Simulation summary

According to r2SCAN+rVV10, rutile TiO₂ with 2 Ga_Ti and 1 V_O per 8-f.u. cell ((001) epilayer, 0% biaxial strain, most stable atomic arrangement identified, sp. gr. Cm, ideal rutile crystal axes chosen so that a ≤ b) (remark: not checked against measurements) has a unit cell parameter a of 4.581 Å, a b of 4.581 Å, a c lattice parameter of 2.974 Å, a formula-unit volume of 31.19 Å³ and a maximum deviation from 90° of the angles between lattice vectors of 1.8 deg.

According to LDA, Ca+Ti co-substituted GaN in the zinc blende structure (cation site fractions: Ca 12.5%, Ti 12.5%) (fully relaxed, single Ga₃₆Ca₆Ti₆N₄₈ SQS) (remark: not checked against measurements) has an a lattice parameter of 4.552 Å.

At the RPBE level, C15 ZrMo₂ shows a unit-cell parameter a of 7.6501 Å. Measurements on it find a = 7.596 Å (C15).

At the PBEsol level, HfO₂ (polar orthorhombic Pca2₁) doped with Sc on 6.25% of the cation sublattice and charge-balanced by vacancies on 1.56% of O sites ((111) film, biaxial strain ε = 0%, one quasi-random cation arrangement in a Hf₃₀Sc₂O₆₃ cell) (remark: not checked against measurements) shows an a lattice parameter of 5.218 Å, a lattice parameter b of 5.014 Å and a c-axis lattice constant of 5.061 Å.

At the r2SCAN level, wurtzite GaN with Sr on 12.5% of the cation sites and Ge on 12.5% of the cation sites (stress-free, one quasi-random Ga36Sr6Ge6N48 cell) (remark: not checked against measurements) shows an a lattice parameter of 3.279 Å and a c-axis lattice constant of 5.305 Å.

According to PBEsol, wurtzite AlN doped with 16.7% In on the cation sites ((0001) film, biaxial strain ε = +2%, one quasi-random cation arrangement in an Al₄₀In₈N₄₈ cell) (remark: not checked against measurements) has an a lattice parameter of 3.242 Å and a c-axis lattice constant of 5.047 Å.

According to HSE06, wurtzite AlN doped with 20.8% B on the cation sites (fully relaxed, single Al₃₈B₁₀N₄₈ SQS) (remark: not checked against measurements) has an a lattice parameter of 2.994 Å and a c-axis lattice constant of 4.803 Å.

According to PBEsol, ZrO₂ (polar orthorhombic Pca2₁) doped with Sb on 18.8% of the cation sublattice and charge-balanced by vacancies on 4.69% of O sites (fully relaxed, single Zr₂₆Sb₆O₆₁ SQS) (remark: not checked against measurements) has an a lattice parameter of 5.331 Å, a lattice parameter b of 5.093 Å and a c-axis lattice constant of 5.128 Å.

At the r2SCAN+rVV10 level, Ca+Si co-substituted AlN in the zinc blende structure (cation site fractions: Ca 8.33%, Si 8.33%) (fully relaxed, single Al₄₀Ca₄Si₄N₄₈ SQS) (remark: not checked against measurements) shows an a lattice parameter of 4.416 Å.

According to r2SCAN, SrCu₂Ga in R3̄m has a unit-cell parameter a of 4.2373 Å and a c lattice constant of 15.9961 Å. As measured, it has a = 4.271, c = 15.925 Å (diffraction).

According to HSE06, HfO₂:Si (Pca2₁, Si on 3.12% of cation sites) (fully relaxed, single Hf₃₁SiO₆₄ SQS) (remark: not checked against measurements) has an a lattice parameter of 5.266 Å, a lattice parameter b of 5.019 Å and a c-axis lattice constant of 5.049 Å.

According to PBEsol, a rock-salt MgO supercell with 2 of its 16 Mg atoms replaced by Be ((111) layer, ε_biaxial = +2%, one quasi-random configuration, SG P1, pseudocubic setting with a ≤ b ≤ c) (remark: not checked against measurements) has a unit cell parameter a of 4.229 Å, a b of 4.231 Å, a c lattice parameter of 4.255 Å, a formula-unit volume of 19.02 Å³ and a maximum deviation from 90° of the angles between lattice vectors of 1.6 deg.